crystal	space group	case	method	remark	highest optical phonon frequency at Γ [cm⁻¹]	experimental value
hexagonal Ge₃Si₃N₈	P6̄	+1% [0001] uniaxial strain	PBEsol	without LO-TO splitting	972	-
monoclinic CaScBiTe₂Se₂	P2/m	-	PET-OMat-S (machine-learned potential)	without LO-TO splitting	215	-
monoclinic CaLa₂NbO₆	P2₁/c	-	MACE-MPA-0 (machine-learned potential)	without LO-TO splitting	562	-
rhombohedral Nb₃MoO₆	R3	-	CHGNet 0.3.0 (machine-learned potential)	without LO-TO splitting	689	-
hexagonal close-packed Ag	-	(0001) in-plane biaxial strain of -1%	PET-OMat-S (machine-learned potential)	without LO-TO splitting	158	-
trigonal CdHgZn₂S₄	P3m1	(0001) in-plane biaxial strain of -1.2%	SevenNet-0 (machine-learned potential)	without LO-TO splitting	302	-
trigonal In₄ScAlN₆	P3m1	P = 15 GPa	PBEsol	without LO-TO splitting	814	-
cubic ZnO	F4̄3m	-	PBEsol	without LO-TO splitting	385	ZnO (P63mc): highest zone-centre phonon 551.7 cm⁻¹ (single crystal, 10 K, inelastic neutron scattering)
GaTe	-	2D sheet	PET-OMat-S (machine-learned potential)	without LO-TO splitting	268	-
Sn2HfZrO6	P4/mmm	-	SevenNet-l3i5 (machine-learned potential)	without LO-TO splitting	744	-
rhombohedral MoSeTe	R3m	shear strain of +3% between the [11̄00] and [0001] directions	PBE+D3(BJ)	without LO-TO splitting	318	-
rhombohedral Zn₅S₂Se₂Te	R3m	-	PET-MAD-S 1.6 (machine-learned potential)	without LO-TO splitting	326	-
GaB3N2As2	Amm2	-	PET-OMat-S (machine-learned potential)	without LO-TO splitting	807	-
cubic Cs₂SnF₆	Fm3̄m	-	PBEsol	without LO-TO splitting	539	-
VSeS	P-6m2	on the lattice of WSeS	PBE+D3(BJ)	without LO-TO splitting	410	-
rock-salt VC	Fm-3m	-1% biaxial strain in the (001) plane	PET-OMat-S (machine-learned potential)	without LO-TO splitting	596	-
rutile GeO2	P42/mnm	+2% biaxial strain in the (001) plane, other dimensions held	PBE	without LO-TO splitting	743	unstrained GeO2 (rutile-type, P42/mnm): highest zone-centre phonon 873 cm⁻¹ (300 K, micro-Raman spectroscopy)
orthorhombic ZnCdSn₂O₄	Amm2	-	MACE-MPA-0 (machine-learned potential)	without LO-TO splitting	472	-
hexagonal Ge₃Si	P6₃mc	-	r2SCAN	without LO-TO splitting	403	-
rhombohedral Li₈PtO₆	R3̄	P = 2.5 GPa	PBEsol	without LO-TO splitting	683	-
TiMoAlC	P-3m1	+2% biaxial strain in the (0001) plane	PBEsol	without LO-TO splitting	636	-
Sn2SbI	P4/mmm	-	PBE	without LO-TO splitting	111	-
cubic TiW	Pm3̄m	-	PET-OMAD-S (machine-learned potential)	without LO-TO splitting	262	-
cubic CdZnIn₄O₈	F4̄3m	-	MACE-MPA-0+D3(BJ) (machine-learned potential)	without LO-TO splitting	613	-
AsCuS2	P3m1	-	PET-OMAD-S (machine-learned potential)	without LO-TO splitting	366	-
orthorhombic SrBiCuS₃	Cmcm	-	MACE-MPA-0 (machine-learned potential)	without LO-TO splitting	280	-
BiBr₃	-	2D sheet	PET-OMat-S (machine-learned potential)	without LO-TO splitting	175	-
tetragonal SiGe	I4̄m2	-	GFN1-xTB (tight binding)	without LO-TO splitting	433	Si0.5Ge0.5 (diamond-type random alloy, Fd-3m): highest zone-centre phonon 490 cm⁻¹ (film, 300 K, Raman scattering)
NiSi2	Fm-3m	-	PBE	without LO-TO splitting	312	-
rhombohedral InAlN₂	R3̄m	-	PBEsol	without LO-TO splitting	674	-
tetragonal HfO₂	P4₂/mnm	with the lattice vectors of TiO₂	PET-MAD-S 1.6 (machine-learned potential)	without LO-TO splitting	1034	unstrained HfO2 (P21/c): highest zone-centre phonon 773 cm⁻¹ (Raman scattering)
AlN	Fm-3m	-	LDA	without LO-TO splitting	476	AlN (F-43m): highest zone-centre phonon 646 cm⁻¹ (film, infrared spectroscopic ellipsometry)